At the mBJ level, CuAu-ordered InGaP2 (P-4m2) (-2.4% biaxial strain in the (001) plane) shows a calculated smallest direct gap of 2.082 eV. In the lab, unstrained Ga0.5In0.5P (alloy, F-43m) shows a band gap of 1.9 eV (298 K, direct, random alloy (disordered Ga/In)).
According to M05-2X, LaCN2F (Cmcm, No. 63) has a calculated smallest direct gap of 6.655 eV.
According to GW (G0W0 from PBEsol), beta-BeO (+1% biaxial strain in the (001) plane) has a calculated smallest direct gap of 9.807 eV. When unstrained BeO (wurtzite, P63mc) is measured, the band gap is 10.6 eV.
At the DFT (r2SCAN) level, Sr2AlTaO6 (P4/mmm, No. 123) (started as P4/mmm (form 2)) shows a calculated smallest direct gap of 2.049 eV.
At the M05-2X level, Cu3NbSe4 (I-42m, No. 121) shows a calculated smallest direct gap of 4.029 eV. Experiment gives Cu3NbSe4 (P-43m) a smallest direct gap of 2.45 eV (powder, optical absorption).
At the HSE06+D3(BJ) level, C12H10P2Te2 (P1, No. 1) (at 6 GPa) shows a calculated smallest direct gap of 1.055 eV.
According to N12, chalcopyrite ZnSiP2 (I-42d) (-0.8% biaxial strain in the (110) plane) has a calculated smallest direct gap of 1.406 eV. Experiment gives unstrained ZnSiP2 (chalcopyrite, I-42d) a smallest direct gap of 2.96 eV (298 K, at Gamma).
At the DFT (r2SCAN) level, Cd6S5Se (R3m, No. 160) (at 0.5 GPa) shows a calculated smallest direct gap of 1.222 eV.
At the r2SCAN+rVV10 level, Cl (Pbca, No. 61) (at 6 GPa) shows a calculated smallest direct gap of 1.831 eV.
According to TM, CsZnBiBr6 (P-31c, No. 163) has a calculated smallest direct gap of 3.697 eV.
According to HSE06+D3, dimorphite (As4S3) (at 0.5 GPa) has a calculated smallest direct gap of 2.774 eV.
According to HSE06+D3(BJ), SiF4 (Fdd2, No. 43) has a calculated smallest direct gap of 10.12 eV.
At the HSEsol level, Sc3Ag3Te2Se4 (C2/m, No. 12) (+1.12% shear strain between [001] and [010]) shows a calculated smallest direct gap of 1.751 eV.
According to hybrid DFT (HSE06), BaPtO3 (P63/mmc) has a calculated smallest direct gap of 3.844 eV.
At the DFT-LDA level, CaO shows a calculated smallest direct gap of 3.860 eV. When it is measured, the smallest direct gap is 6.88 eV (NaCl type, single crystal, 2 K, direct gap at X point).
At the hybrid DFT (HSE06) level, Au3PTe2S2 (Pc, No. 7) shows a calculated smallest direct gap of 1.135 eV.